Calculated properties

CaMgBa2Se4 (P2/m) by HSE06 hybrid DFT -> theoretical band gap 2.6 eV
As4Se4Br3Cl (Cm) by r2SCAN+rVV10 -> theoretical band gap 1.2 eV
SnFBr (C2/m), at 4 GPa by mTASK -> theoretical band gap 3.3 eV
K5NCl2 (R-3m) by DFT (PBEsol) -> theoretical band gap 0.0 eV
4H-SnS2 (P63mc), at 6 GPa by HSE06+D3(BJ) -> theoretical band gap 1.6 eV [experimental value: SnS2 (4-layer polytype, P63mc) at ambient pressure: band gap = 2.22 eV (optical absorption)]
Co4As3PSeS3 (R3) by GW (G₀W₀@HSE06) -> theoretical band gap 2.3 eV
SnHfLaNaO6 (R3) by WC -> theoretical band gap 3.9 eV
Ti2PbSnO6 (I4mm) by mBJ -> theoretical band gap 1.6 eV
RhLa2 (R-3m), -1.6% biaxial strain in the (0001) plane by HSE06 hybrid DFT -> theoretical band gap 0.0 eV
As2Se3 (P-3m1), at 4 GPa by r2SCAN+rVV10 -> theoretical band gap 0.4 eV [experimental value: As2Se3 (amorphous) at ambient pressure: optical gap = 1.76 eV (Tauc plot)]
ZnHg3TeSe3 (Cm) by DFT-LDA -> theoretical band gap 0.0 eV
GaNaSTe (Cc) by HSE06 hybrid DFT -> theoretical band gap 2.9 eV
Al2GaBAs4 (P3m1) by r2SCAN50 -> theoretical band gap 2.9 eV
Ca2Rh3Zn (R-3m) by r2SCAN+D3(BJ) -> theoretical band gap 0.0 eV
C15 NbCr2 (Fd-3m) by BEEF-vdW -> theoretical band gap 0.0 eV
In4N3Sb (R3m) by HSEsol -> theoretical band gap 0.0 eV
ordered Mg0.5Zn0.5O (R3m) by r2SCAN0 -> theoretical band gap 4.5 eV [experimental value: Mg0.5Zn0.5O (alloy): band gap = 4.5 eV (film, metastable solid solution)]
V6AlZn (Amm2) by HSE06 hybrid DFT -> theoretical band gap 0.0 eV
RbBrF2 (P63/mmc), -1% biaxial strain in the (0001) plane by HISS -> theoretical band gap 5.5 eV
rhombohedral CoLaO3 by HSE06 hybrid DFT -> theoretical band gap 2.6 eV [experimental value: band gap = 0.6 eV (rhombohedral distorted perovskite)]
ZnNiGe (P4/nmm) by HSE06 hybrid DFT -> theoretical band gap 0.0 eV
CuHg (R-3m) by rSCAN -> theoretical band gap 0.0 eV
Cu2YMg (P4/mmm) by HSE03 -> theoretical band gap 0.0 eV
α-SnS (Pnma), -1.2% biaxial strain in the (010) plane by MS-B86bl -> theoretical band gap 1.0 eV [experimental value: unstrained SnS (orthorhombic, Pnma): band gap = 1.08 eV (single crystal, 300 K, indirect, optical absorption)]
Al3Ni2Co (P4/mmm) by HSE06 hybrid DFT -> theoretical band gap 0.0 eV
GaZn2Nb (P4/mmm), -2.25% uniaxial strain along [100] by DFT-LDA -> theoretical band gap 0.0 eV
BiAuLiCs (Ama2) by CAM-B3LYP -> theoretical band gap 2.9 eV
GaSr2Si (C2) by HSE06 hybrid DFT -> theoretical band gap 0.0 eV
Sr2P2O7 (C2/m) by r2SCAN meta-GGA -> theoretical band gap 5.6 eV
BeCsBr2Cl (Cmc21) by HSE06 hybrid DFT -> theoretical band gap 6.0 eV
Sn3TiS6Se2 (C2/m), on the lattice of HfSn3S6Se2 by GW (G₀W₀@r2SCAN) -> theoretical band gap 1.1 eV
In2PBi (R3m), on the lattice of In2PSb by N12 -> theoretical band gap 0.0 eV